formula & symmetry & case & method & remark & result & expt. \\
\hline
6H-silicon carbide & - & under biaxial strain of +0.8% in the (11-20) plane & DFT (PBEsol) & - & computed band gap 1.82 eV & unstrained SiC (6H, P63mc): band gap = 2.86 eV (300 K) \\
γ-TiCu & P4/nmm, tetragonal & - & rev-vdW-DF2 & - & N(E) within ~0.2 eV of E_F 0.604 states/eV per atom; average Fermi velocity 3.738 10⁵ m/s & - \\
Hf2TaC3 & P-3m1, trigonal & - & PET-OMAD-S (machine-learned potential) & - & elastic tensor component C44 207.5 GPa; Poisson's ratio (Hill) 0.223; longitudinal sound velocity v_l (polycrystalline) 5.995 km/s; v_t (polycrystal) 3.580 km/s; Debye characteristic temperature from elastic data 519.1 K & - \\
W5Ti3 & R32 & - & EAM (force field) & - & elastic tensor component C44 105.2 GPa; Poisson's ratio (Hill) 0.327; longitudinal sound velocity v_l (polycrystalline) 4.863 km/s; v_t (polycrystal) 2.463 km/s; Debye characteristic temperature from elastic data 317.7 K & - \\
MoC2 & P6/mmm, hexagonal & keeping the MoB2 lattice & r2SCAN+SOC & - & N(E) within ~0.2 eV of E_F 0.672 states/eV per atom; average Fermi velocity 5.982 10⁵ m/s & - \\
NbSiC & P4/nmm & - & PET-MAD-S 1.6 (machine-learned potential) & - & formation energy per atom -0.16 eV/atom & - \\
diamond (carbon) & - & under biaxial strain of -1% in the (001) plane & DFT (PBE) & - & V/N 5.6 Å3/atom & unstrained C (Fd-3m): volume = 5.67 Å³/atom (303 K, diffraction) \\
ordered In0.5Sc0.5N & P3m1, trigonal & - & r2SCAN meta-GGA & doubtful & hole eff. mass (directional harmonic avg.) 0.574 m_e & - \\
AlB2-type zirconium diboride & - & - & r2SCAN meta-GGA & - & resistivity ρ at 300 K 5.2 μΩ cm & resistivity = 9.2 μΩ cm (hexagonal) \\
merenskyite (palladium ditelluride) & - & under biaxial strain of -0.8% in the (0001) plane & DFT (PBEsol) & - & computed band gap 0.00 eV & unstrained PdTe2 (C6, P-3m1): band gap = 0 eV (a metal, no gap) \\
rock-salt CaTe & Fm-3m & - & DFT-LDA & - & bulk modulus 44 GPa & bulk modulus = 42 GPa (NaCl type, mean cation polyhedral modulus, equals crystal's by symmetry) \\
BeZnSeTe & P3m1, trigonal & - & DFT (PBEsol) & - & formation energy per atom -0.52 eV/atom & - \\